CoCu2Pd3In6 in P2/m, monoclinic / PET-OMat-S (machine-learned potential) (remark: without LO-TO splitting) / top zone-centre optical mode: 232 cm^-1
rock-salt MgS, +1.5% (111) biaxial strain / PBEsol (remark: without LO-TO splitting) / top zone-centre optical mode: 229 cm^-1; vs measured: unstrained MgS (Fm-3m): highest zone-centre phonon 240 cm⁻¹ (infrared spectroscopy)
Si3Ge7 in Cm, monoclinic / GFN1-xTB (tight binding) (remark: without LO-TO splitting) / top zone-centre optical mode: 423 cm^-1
HgS in P63mc, hexagonal, under biaxial strain of +2.25% in the (0001) plane, other dimensions fixed / PBEsol (remark: without LO-TO splitting) / top zone-centre optical mode: 266 cm^-1; vs measured: unstrained HgS (cinnabar, P3121): highest zone-centre phonon 347.6 cm⁻¹ (powder, Raman spectroscopy)
Y2Ga3N5 in I4/mmm, tetragonal, cell parameters taken from Y2Sc3N5 / PBEsol (remark: without LO-TO splitting) / top zone-centre optical mode: 670 cm^-1
1T-TiSe2, under biaxial strain of +3% in the (0001) plane, other dimensions fixed / PBE+D3(BJ) (remark: without LO-TO splitting) / top zone-centre optical mode: 288 cm^-1
InS, sheet / LDA (remark: without LO-TO splitting) / top zone-centre optical mode: 297 cm^-1
rhombohedral perovskite CsGeBr3, under biaxial strain of +2% in the (0001) plane, other dimensions fixed / PBE (remark: without LO-TO splitting) / top zone-centre optical mode: 182 cm^-1; vs measured: unstrained CsGeBr3 (R3m): highest zone-centre phonon 160 cm⁻¹ (powder, unpolarised Raman)
Li2SnMoO6 in R-3, rhombohedral / PBEsol+U (remark: without LO-TO splitting) / top zone-centre optical mode: 823 cm^-1
Au5HBr4 in I4/mmm, tetragonal / r²SCAN+D3(BJ) (remark: without LO-TO splitting) / top zone-centre optical mode: 170 cm^-1
CsTlBr2 in P-3m1, trigonal / PBEsol (remark: without LO-TO splitting) / top zone-centre optical mode: 94 cm^-1
Al3As2Sb in I-4m2, tetragonal / PBE (remark: without LO-TO splitting) / top zone-centre optical mode: 360 cm^-1
Zr3Ta2Si3 in P63/mcm, hexagonal / MACE-MPA-0 (machine-learned potential) (remark: without LO-TO splitting) / top zone-centre optical mode: 353 cm^-1
Sc6ZnInC2 in P4/mmm, tetragonal / MACE-MPA-0 (machine-learned potential) (remark: without LO-TO splitting) / top zone-centre optical mode: 448 cm^-1
GeBi4Te7 in P-3m1, trigonal, at 4 GPa / rVV10 (remark: without LO-TO splitting) / top zone-centre optical mode: 152 cm^-1
WMoN2 in Pmm2, +3% biaxial strain in the (001) plane, other dimensions held / PET-OMAD-S (machine-learned potential) (remark: without LO-TO splitting) / top zone-centre optical mode: 523 cm^-1
Na2ReMoO6 in R-3 / MACE-MPA-0 (machine-learned potential) (remark: without LO-TO splitting) / top zone-centre optical mode: 638 cm^-1
Ta3RuC2 in P63/mmc, hexagonal / MACE-MPA-0 (machine-learned potential) (remark: without LO-TO splitting) / top zone-centre optical mode: 548 cm^-1
Ga4AlP3As2 in Cm, monoclinic / PET-OMAD-S (machine-learned potential) (remark: without LO-TO splitting) / top zone-centre optical mode: 423 cm^-1
SnSi3 in P3m1, trigonal / PBE (remark: without LO-TO splitting) / top zone-centre optical mode: 449 cm^-1
CdZnTe2 in P3m1, trigonal, -1% (0001) biaxial strain / PBE (remark: without LO-TO splitting) / top zone-centre optical mode: 166 cm^-1
Cd2Hg2ZnSe5 in Imm2 / PET-OMat-S (machine-learned potential) (remark: without LO-TO splitting) / top zone-centre optical mode: 193 cm^-1
La5Pb3Br in P63/mcm, on the lattice of La5Pb3Cl / r2SCAN (remark: without LO-TO splitting) / top zone-centre optical mode: 168 cm^-1
cubic GaAs / GFN1-xTB (tight binding) (remark: without LO-TO splitting) / top zone-centre optical mode: 213 cm^-1; vs measured: highest zone-centre phonon 268.2 cm⁻¹ (far-infrared ellipsometry)